First-principles data

formula	space group	case	experiment	theory	result
Rh4PtSi2	R-3m	-	-	HSE06	lowest ω_opt(Γ) (< 0 if imaginary) 125.4 cm⁻¹
monoclinic Sc6SiTe4S	C2/m, monoclinic	-	-	PBEsol	lowest ω_opt(Γ) (< 0 if imaginary) 63.66 cm⁻¹
8H-SiC	-	-2.4% biaxial strain in the (11-20) plane	unstrained SiC (8-layer polytype, P63mc): volume = 10.34 Å³/atom (diffraction)	r2SCAN	volume per atom 9.9 Å3/atom
rhombohedral YNiAl4Ga2	R-3m, rhombohedral	-	-	PBEsol	c33 128.7 GPa; c44 42.69 GPa; Poisson's ratio from the Hill-averaged bulk and shear moduli 0.290; vL (polycrystal) 5.608 km/s; S-wave velocity of the polycrystalline material 3.048 km/s; Debye temperature ΘD from the average sound velocity 384.3 K